Simulation summary

[DFT (r2SCAN)] HfTiC (space group R3m, #160): formation energy = -0.76 eV/atom
[DFT-PBEsol] cubic BAs (space group F-43m), +1.2% uniaxial strain along [111]: lowest optical phonon at the zone centre (negative if imaginary) = 676.8 cm⁻¹, mean lattice thermal conductivity at 300 K = 1169 W/(m K), lattice thermal conductivity across the c axis at 300 K = 1173 W/(m K), lattice thermal conductivity along the c axis at 300 K = 1160 W/(m K), mean lattice thermal conductivity at 300 K with a single isotope of each element = 1338 W/(m K); vs measured: unstrained BAs (F-43m): thermal conductivity = 1320 W/(m K) (295 K); unstrained BAs (zincblende, F-43m): thermal conductivity = 1180 W/(m K) (single crystal, 298 K, isotopically pure 11B, highest of many spots, time-domain thermoreflectance)
[DFT-PBE] B2 ScPt (space group Pm-3m, #221): density of states within about 0.2 eV of the Fermi level = 0.596 states/eV per atom, mean Fermi velocity = 7.516 10⁵ m/s, Drude plasma energy (mean over directions) = 7.083 eV, resistivity times mean free path, ρλ (mean over directions) = 7.525 10⁻¹⁶ Ω m²
[AM05] ordered Mg0.5Zn0.5O (space group P4/mmm, #123), +1.2% biaxial strain in the (001) plane: volume = 9.8 Å³/atom
[r²SCAN+D3(BJ)] 2H-tin disulfide, -1% biaxial strain in the (0001) plane: volume = 22.6 Å³/atom
[DFT-PBE] ordered K0.75Li0.25Br (space group Pm-3m, #221): mean electronic relative permittivity = 2.631, long-wavelength refractive index (mean over directions) = 1.622, birefringence (extraordinary less ordinary index) = 0.000
[PBEsol on HSE06 bands + spin-orbit coupling] BAlN2 (space group P-4m2, #115): electron mobility at 300 K (along c) = 433.1 cm²/(V s), hole mobility at 300 K (mean over directions) = 90.22 cm²/(V s), hole mobility at 300 K (in the basal plane) = 102.8 cm²/(V s), hole mobility at 300 K (along c) = 65.08 cm²/(V s)
[PET-OMAD-S (machine-learned potential)] m-zirconia (remark: without LO-TO splitting): highest zone-center phonon frequency = 725 cm-1; vs measured: highest zone-centre phonon = 753 cm⁻¹ (monoclinic, powder, Raman spectroscopy)